DFT results

Task: estimate the DD-r2SCANH result for ScAlN₂ (R3m).
Answer: calculated maximum gap around the Fermi energy 4.479 eV and calculated gap between the highest occupied and lowest unoccupied levels 4.479 eV

Q: What does PBEsol0 give for neutral Sr on the Zn site in Sr₂ZnNSb (P2₁/m) (30-atom simulation cell)?
A: The calculated maximum gap around the Fermi energy is 1.539 eV and the calculated gap between the highest occupied and lowest unoccupied levels is 1.539 eV.

Task: estimate the AM05 result for a neutral O vacancy (site 2 of 2) in BaSnO₃ (P4/mmm) ((001)-oriented, in-plane biaxial strain of -3%, supercell size 30 atoms).
Answer: calculated maximum gap around the Fermi energy 1.413 eV and calculated gap between the highest occupied and lowest unoccupied levels 1.413 eV
In the lab, undoped BaSnO3 (cubic perovskite, Pm-3m) shows a band gap of 2.99 eV (single crystal, 300 K, optical absorption).

Task: estimate the HSE06 result for Rb₃K₂CuSb₂ (R3̄m).
Answer: calculated maximum gap around the Fermi energy 1.441 eV and calculated gap between the highest occupied and lowest unoccupied levels 1.441 eV

Q: What does HSE03 give for a Ga atom occupying a Ti lattice site in ZrTiSnS₆ (P3m1) (substituted fraction x = 1/4)?
A: The calculated maximum gap around the Fermi energy is 0.502 eV and the calculated gap between the highest occupied and lowest unoccupied levels is 0.000 eV.

Q: What does HSE06+D3(BJ) give for a neutral Ti-on-Pt antisite (site 1 of 2) in HfTiPt2Se8 (C2) (36-atom cell)?
A: The calculated maximum gap around the Fermi energy is 1.058 eV and the calculated gap between the highest occupied and lowest unoccupied levels is 1.058 eV.

Task: estimate the HSE06 result for a neutral O interstitial defect in Ag₃AuS₂ (C2/c) (24-atom simulation cell).
Answer: calculated maximum gap around the Fermi energy 1.705 eV and calculated gap between the highest occupied and lowest unoccupied levels 1.705 eV

Q: What does DD-RSH-CAM give for YInGeS4 (P21)?
A: The calculated maximum gap around the Fermi energy is 2.235 eV and the calculated gap between the highest occupied and lowest unoccupied levels is 2.235 eV.

Q: What does HSE06 give for a P atom occupying a S lattice site (4-fold site) in MgTa₂S₄ (Imm2) (substituted fraction x = 1/20)?
A: The calculated maximum gap around the Fermi energy is 0.365 eV and the calculated gap between the highest occupied and lowest unoccupied levels is 0.000 eV.

Q: What does HSE06 give for an Ag atom occupying a Mg lattice site (site 1 of 2) in beta-MgMoO₄ (C2/m) (substituted fraction x = 1/4)?
A: The calculated maximum gap around the Fermi energy is 2.475 eV, the calculated gap between the highest occupied and lowest unoccupied levels is 1.771 eV, the net magnetic moment of the simulation cell (spin only) is 1 μB and the max. atomic spin moment ms is 0.556 μB.
When undoped MgMoO4 (C2/m) is measured, the band gap is 4.97 eV (single crystal, optical absorption edge).

Task: estimate the r2SCAN+D3(BJ)-ATM result for a neutral Cl vacancy (2-fold site) in OsCl4 (Cmmm) (30-atom cell).
Answer: calculated maximum gap around the Fermi energy 0.693 eV and calculated gap between the highest occupied and lowest unoccupied levels 0.693 eV

Q: What does SCAN+rVV10 give for rock-salt MgSe (Fm3̄m)?
A: The calculated maximum gap around the Fermi energy is 2.418 eV and the calculated gap between the highest occupied and lowest unoccupied levels is 2.418 eV.
As measured, MgSe (zinc blende, F-43m) has a band gap of 4.05 eV (300 K).

Q: What does PBE0 give for a Se atom occupying a Ti lattice site in tetragonal perovskite PbTiO₃ (substituted fraction x = 1/8)?
A: The calculated maximum gap around the Fermi energy is 4.101 eV and the calculated gap between the highest occupied and lowest unoccupied levels is 4.101 eV.

Task: estimate the HISS result for neutral Si on the Bi site in a sheet of SiBiTe₃ (30-atom simulation cell).
Answer: calculated maximum gap around the Fermi energy 0.884 eV and max. atomic spin moment ms 0.188 μB

Task: estimate the PBEsol result for ZrTiPt₂Si₂ (P4̄m2).
Answer: calculated maximum gap around the Fermi energy 1.005 eV and calculated gap between the highest occupied and lowest unoccupied levels 1.005 eV

Task: estimate the HSE06 result for Br substituting for S (site 4 of 6) in TlSbP2S6 (P21) (1 in 24).
Answer: calculated maximum gap around the Fermi energy 1.830 eV and calculated gap between the highest occupied and lowest unoccupied levels 0.000 eV
Experiment gives undoped TlSbP2S6 (P21) a band gap of 2.34 eV (powder, diffuse reflectance).